Simulation summary

Calculations on tetragonal CaMgZn (I4mm) with DFT (PBEsol) yield a density of states within about 0.2 eV of the Fermi energy of 0.512 states/eV per atom, an average v_F of 6.232 10⁵ m/s, a directionally averaged bare plasma frequency of 5.607 eV, an ab-plane unscreened plasma frequency of 5.614 eV, a Drude plasma frequency for light polarized along c of 5.593 eV and a direction-averaged resistivity scaling figure of merit (ρ_0λ) of 12.34 10⁻¹⁶ Ω m².
Calculations on hexagonal CoGeN2 (P6_3/mmc) with PBEsol+SOC yield a density of states within about 0.2 eV of the Fermi energy of 0.798 states/eV per atom.
With hybrid DFT (HSE06), we obtain for tetragonal CoNb4 (I4/m) a density of states within about 0.2 eV of the Fermi energy of 0.539 states/eV per atom, a polycrystalline shear modulus in the Voigt-Reuss-Hill approximation of 50.94 GPa, a Young's modulus (Voigt–Reuss–Hill average) of 140.5 GPa, a c11 of 279.4 GPa, a c12 of 162.5 GPa and a c13 of 137.8 GPa.
With hybrid DFT (HSE06), we obtain for trigonal BiMg4 (P-3m1) (remark: doubtful) a density of states within about 0.2 eV of the Fermi energy of 0.370 states/eV per atom.
Calculations on monoclinic AlIn (C2/m) with HISS+SOC (remark: doubtful: it relaxed to a cell whose proportions differ from the given one's by over 8%) yield a density of states within about 0.2 eV of the Fermi energy of 0.329 states/eV per atom and an average v_F of 16.25 10⁵ m/s.
With rSCAN, we obtain for cubic Co3Se4V (P-43m) a density of states within about 0.2 eV of the Fermi energy of 0.633 states/eV per atom.
With DFT (PBEsol), we obtain for Rb3P (P63/mmc) a density of states within about 0.2 eV of the Fermi energy of 0.528 states/eV per atom, a polycrystalline shear modulus in the Voigt-Reuss-Hill approximation of 4.82 GPa, a Young's modulus (Voigt–Reuss–Hill average) of 12.87 GPa, a c11 of 19.91 GPa, a c12 of 13.68 GPa and a c13 of 4.89 GPa.
Calculations on PtSe2 (Pnnm) with DFT (PBEsol) yield a density of states within about 0.2 eV of the Fermi energy of 0.520 states/eV per atom, a directionally averaged bare plasma frequency of 3.148 eV and a direction-averaged resistivity scaling figure of merit (ρ_0λ) of 22.49 10⁻¹⁶ Ω m². In the lab, PtSe2 (P-3m1) shows a plasma energy of 1.09 eV (in the basal plane, at 10 K, from infrared reflectivity, on a single crystal).
Calculations on tetragonal AgMoNi2 (I-4m2) (constrained to the MoRuNi2 lattice) with hybrid DFT (HSE06) yield a density of states within about 0.2 eV of the Fermi energy of 0.559 states/eV per atom, a near-E_F spin polarization of -19.21 % and a largest local spin magnetic moment μ_spin of 0.519 μB.
With DFT (PBEsol), we obtain for hexagonal AuBaSn (P6_3/mmc) a density of states within about 0.2 eV of the Fermi energy of 1.040 states/eV per atom, a polycrystalline shear modulus in the Voigt-Reuss-Hill approximation of 16.61 GPa, a Young's modulus (Voigt–Reuss–Hill average) of 44.60 GPa, a c11 of 90.89 GPa, a c12 of 60.30 GPa and a c13 of 29.92 GPa.
With WC, we obtain for SrPd2Al (Pmmn) a density of states within about 0.2 eV of the Fermi energy of 0.370 states/eV per atom.
With DFT (PBEsol), we obtain for hexagonal AgAl2CuTi2 (P-6m2) a density of states within about 0.2 eV of the Fermi energy of 0.954 states/eV per atom, a polycrystalline shear modulus in the Voigt-Reuss-Hill approximation of 64.50 GPa, a Young's modulus (Voigt–Reuss–Hill average) of 165.4 GPa, a c11 of 237.4 GPa, a c12 of 90.39 GPa and a c13 of 81.56 GPa.
With HSEsol, we obtain for monoclinic C2NbTi3 (Pm) a density of states within about 0.2 eV of the Fermi energy of 0.501 states/eV per atom.
With r2SCAN-L, we obtain for cubic Co4PtSc (F-43m) a density of states within about 0.2 eV of the Fermi energy of 1.146 states/eV per atom, a near-E_F spin polarization of -78.95 % and a largest local spin magnetic moment μ_spin of 1.689 μB.
With DFT (r2SCAN), we obtain for MoP2 (Cmc21) (-2% biaxial strain in the (100) plane) a density of states within about 0.2 eV of the Fermi energy of 0.173 states/eV per atom, a strain-induced change in total energy of 15.64 meV/atom and an average in-plane normal stress (+ tensile, − compressive) of -8.610 GPa.
Calculations on CaHfNi2 (P4/mmm) with AM05 yield a density of states within about 0.2 eV of the Fermi energy of 0.631 states/eV per atom and an average v_F of 4.149 10⁵ m/s.
Calculations on Sr3MgO (Pm-3m) with DFT-LDA (remark: doubtful) yield a density of states within about 0.2 eV of the Fermi energy of 0.821 states/eV per atom.
With SCAN, we obtain for orthorhombic BeZr (Cmcm) a density of states within about 0.2 eV of the Fermi energy of 1.265 states/eV per atom and an average v_F of 2.775 10⁵ m/s.
Calculations on BGa4P4Sb (R3m) with DFT (r2SCAN) yield a density of states within about 0.2 eV of the Fermi energy of 0.083 states/eV per atom.
With DFT (PBEsol), we obtain for orthorhombic Hf2N4TiZr (Pmmm) a density of states within about 0.2 eV of the Fermi energy of 0.352 states/eV per atom, a polycrystalline shear modulus in the Voigt-Reuss-Hill approximation of 171.9 GPa, a Young's modulus (Voigt–Reuss–Hill average) of 428.0 GPa, a polycrystalline Poisson's ratio ν (Hill average) of 0.245, a longitudinal wave velocity of the polycrystalline aggregate of 6.998 km s⁻¹ and a transverse elastic wave velocity in the polycrystal of 4.068 km s⁻¹.
With hybrid DFT (HSE06), we obtain for cubic BiTi3 (Pm-3n) a density of states within about 0.2 eV of the Fermi energy of 1.079 states/eV per atom.
Calculations on hexagonal ScTi5 (P-62m) (constrained to the ScHf5 lattice) with DFT-LDA yield a density of states within about 0.2 eV of the Fermi energy of 1.651 states/eV per atom.
Calculations on orthorhombic CeGa6Ir2La (Amm2) ((001) biaxial strain, ε = +1%) with PBEsol+SOC yield a density of states within about 0.2 eV of the Fermi energy of 1.286 states/eV per atom.
Calculations on Ni4Cu3 (R3) (on the lattice of Pt4Cu3) with DFT-LDA yield a density of states within about 0.2 eV of the Fermi energy of 1.448 states/eV per atom, a near-E_F spin polarization of -65.38 % and a largest local spin magnetic moment μ_spin of 0.475 μB.